When Cr2N (P-31m) is measured, a = 4.76, c = 4.438 Å (hexagonal). HSE06 predicts that dichromium nitride (P$\bar{3}$1m) has an a-axis lattice constant of 4.988 angstrom and a unit cell dimension c of 4.625 angstrom.

When Sr2(VO)3(SeO3)5 (Pnma) is measured, a = 16.921, b = 10.644, c = 9.059 Å (293 K, diffraction, on the paper's own axes). PBE+D3 gives Sr$_{2}$(VO)$_{3}$(SeO$_{3}$)$_{5}$ (Pnma) an a-axis lattice constant of 16.687 angstrom, a lattice parameter b of 10.689 angstrom and a unit cell dimension c of 9.085 angstrom.

Experiment gives SrTiO3 (Pm-3m) a = 3.905 Å (cubic perovskite, single crystal, XRD). optB86b-vdW gives cubic perovskite STO an a-axis lattice constant of 3.910 angstrom.

Experiment gives CaNb2O6 (Pbcn) a = 14.986, b = 5.748, c = 5.225 Å (powder, X-ray diffraction, on the paper's own axes). r²SCAN+rVV10 gives columbite calcium metaniobate an a-axis lattice constant of 14.968 angstrom, a lattice parameter b of 5.726 angstrom and a unit cell dimension c of 5.206 angstrom.

r²SCAN+D3 predicts that sodium hexatitanate (C2/m) has an a-axis lattice constant of 15.005 angstrom, a lattice parameter b of 3.718 angstrom, a unit cell dimension c of 9.180 angstrom and a crystallographic angle β of 98.80 °.

When ZnSc2S4 (Fd-3m) is measured, a = 10.491 Å (powder XRD). vdW-DF2 predicts that ZnSc2S4 (Fd-3m) has an a-axis lattice constant of 10.740 angstrom.

In experiments on BaS (Fm-3m), a = 6.388 Å (NaCl type, 294 K). r2SCAN predicts that rock-salt barium sulfide (Fm$\bar{3}$m) has an a-axis lattice constant of 6.425 angstrom.

In the lab, RbAuCl4 (C2/c) shows b = 5.902 Å (crystal structure determination, on the paper's own axes). rev-vdW-DF2 predicts that rubidium tetrachloroaurate (C2/c) has an a-axis lattice constant of 12.227 angstrom, a lattice parameter b of 5.790 angstrom, a unit cell dimension c of 9.912 angstrom and a crystallographic angle β of 101.36 °.

Experimentally, PdS2 (Pbca) has a = 5.46, b = 5.541, c = 7.531 Å (powder, on the paper's own axes). r²SCANh gives orthorhombic palladium disulfide (Pbca) an a-axis lattice constant of 5.457 angstrom, a lattice parameter b of 5.547 angstrom and a unit cell dimension c of 8.005 angstrom.

Experimentally, K2CrO4 (Pnma) has a = 7.663, b = 5.922, c = 10.388 Å (diffraction, on the paper's own axes). optB88-vdW predicts that beta-potassium chromate has an a-axis lattice constant of 7.628 angstrom, a lattice parameter b of 5.848 angstrom and a unit cell dimension c of 10.329 angstrom.

In experiments on Tl2O (R-3m), a = 3.516, c = 37.67 Å (trigonal). LAK predicts that thallium(I) oxide (R$\bar{3}$m) has an a-axis lattice constant of 3.663 angstrom and a unit cell dimension c of 41.080 angstrom.

When ZnSe (F-43m) is measured, a = 5.66 Å (cF8). r2SCAN gives cubic zinc selenide an a-axis lattice constant of 5.666 angstrom.